Computed values

HSE06 gives monoclinic PdP2 in C2/c a calculated band-gap energy of 1.01 eV. Experiment gives PdP2 (C2/c) a band gap of 0.65 eV.
HSE06 predicts that cubic Ag6(SO4)(SeO4)F2 in F-43m has a calculated band-gap energy of 1.86 eV.
r2SCAN+U predicts that triclinic Li2Mg3Ni2AlO8 in P-1 has a calculated band-gap energy of 0.38 eV.
r2SCAN+rVV10 predicts that tetragonal LiBaGaAl2N4 in P4_2/m has a calculated band-gap energy of 2.62 eV.
r²SCAN predicts that triclinic Ba3V6O17(O2) in P1 has a calculated band-gap energy of 2.22 eV.
HSE06 predicts that Ruddlesden-Popper Ba2PbO4 in I4/mmm has a calculated band-gap energy of 2.54 eV. Experiment gives it a band gap of 1.7 eV (tetragonal, powder).
HSE06 gives Li3Ga4AsTe6 in R3 a calculated band-gap energy of 1.84 eV.
PBEsol gives hexagonal CsBC7 in P6_3/mmc a calculated band-gap energy of 0.48 eV.